DFT results

## tetragonal NbPd9Au2 [I4/mmm, No. 139]
MACE-MPA-0 (machine-learned potential) results
volume: 16.0 Å³ per atom

## trigonal Sn3Pb2Si3 [P3m1, No. 156]
DFT-r2SCAN results
volume: 30.5 Å³ per atom

## Cd2GeO4 [I4/mmm]
BEEF-vdW results
volume: 12.1 Å³ per atom
observed: Cd2GeO4 (Pnma): volume = 13.54 Å³/atom (diffraction)

## Rh4NiCu5 [P3m1], +1% biaxial strain in the (0001) plane
PET-OMat-S (machine-learned potential) results
volume: 13.0 Å³ per atom

## cubic Zn3GeO [Pm-3m, No. 221]
DFT (LDA) results
volume: 13.8 Å³ per atom

## orthorhombic Sc2TaMn2 [Cmmm, No. 65]
DFT-r2SCAN results
volume: 18.7 Å³ per atom

## monoclinic Rb2K2AgAuP2 [Pm, No. 6], under biaxial strain of +0.75% in the (010) plane
DFT-r2SCAN results
volume: 29.9 Å³ per atom

## tetragonal MgScSn6 [P4/mmm, No. 123]
DFT-PBEsol results
volume: 24.2 Å³ per atom

## Rb2Sn2SbBi [P3m1]
DFT-r2SCAN results
volume: 40.2 Å³ per atom

## monoclinic strontium metatantalate [C2/m, No. 12], under biaxial strain of +0.5% in the (100) plane
BEEF-vdW results
volume: 15.4 Å³ per atom
observed: unstrained SrTa2O6 (Pnma): volume = 13.12 Å³/atom (diffraction)

## trigonal Mo3Co2NiSi3 [P3m1, No. 156], uniaxial strain ε = +2% along [1-100]
DFT-r2SCAN results
volume: 14.2 Å³ per atom

## rhombohedral Zr3MoSe6 [R-3, No. 148]
DFT-r2SCAN results
volume: 22.6 Å³ per atom